La3TaS7 (Cmcm)
functional: HSE06
computed VBM–CBM gap: 2.0 eV

trirutile Cr$_2$TeO$_6$, spin-unpolarized
functional: PBEsol
V/N: 10 A^3/atom
experiment: Cr2TeO6 (P42/mnm): volume = 10.35 Å³/atom (diffraction)

Tl$_2$LiAgBr$_2$Cl$_2$ (#25)
functional: CAM-B3LYP
strong-absorption edge at α = 10 × 10⁴ cm⁻¹: 6.829 eV
power reflection coefficient at 589 nm: 9.726 %
refractive index at 589 nm: 1.906
extinction coefficient k at 589 nm: 0.000
refractive index at 193 nm: 2.441
extinction coefficient k at 193 nm: 0.018

Hg$_7$Al (#225)
functional: r2SCAN+SOC
V/N: 23 A^3/atom

2H delafossite YCuO$_2$
functional: r²SCAN
V/N: 15 A^3/atom

Cr3Pt13 (Amm2)
functional: PET-OMat-S (machine-learned potential)
remark: not the ground state
min. optical phonon freq. at Γ (imag. as negative): 72.95 cm^-1

TaRuCoGa (#216)
functional: PBEsol+SOC
computed VBM–CBM gap: 0.0 eV

TiPt$_9$Cu$_2$ (#123)
functional: MACE-MPA-0 (machine-learned potential)
V/N: 15 A^3/atom

Rh$_2$CoAl$_2$ (#139)
functional: PET-OMat-S (machine-learned potential)
remark: without LO-TO splitting
ω$_{max}$(Γ): 356 cm^-1

K$_3$BBi$_2$ (#15)
functional: HSE06
density: 3.833 g/cm³
avg. NN distance r$_{NN}$: 2.713 Å
a: 10.58 Å
unit-cell parameter b: 9.832 Å
c: 9.776 Å
conventional-cell β: 111.5 deg

rocksalt CeN, biaxially strained by +0.5% in the (111) plane
functional: PBEsol
electronic DOS in a window of about ±0.2 eV centered on the Fermi energy: 1.238 states/eV per atom
Fermi velocity averaged over the Fermi surface: 2.320 10⁵ m/s
E$_{strained}$ − E$_{unstrained}$: 0.577 meV per atom
mean biaxial stress (tension positive): 1.325 GPa

BaAl$_2$Sn$_2$O$_8$ (#147)
functional: r²SCAN
conduction-band effective mass: 0.47 m0

CaNiN (#123), +1.6% strain along the [001] axis, no transverse cell relaxation
functional: mTASK
computed VBM–CBM gap: 0.0 eV

TaNb2Mo13 (P4/mmm)
functional: r²SCAN
a: 6.349 Å
c: 6.348 Å
density: 10.47 g/cm³
avg. NN distance r$_{NN}$: 2.741 Å

Rh$_4$CuAl$_3$ (#166), +1% strain applied along the [1$\bar{1}$00] axis
functional: SG4
electronic DOS in a window of about ±0.2 eV centered on the Fermi energy: 0.375 states/eV per atom

PtWSe$_4$ (#12)
functional: r2SCAN+rVV10
electronic DOS in a window of about ±0.2 eV centered on the Fermi energy: 0.467 states/eV per atom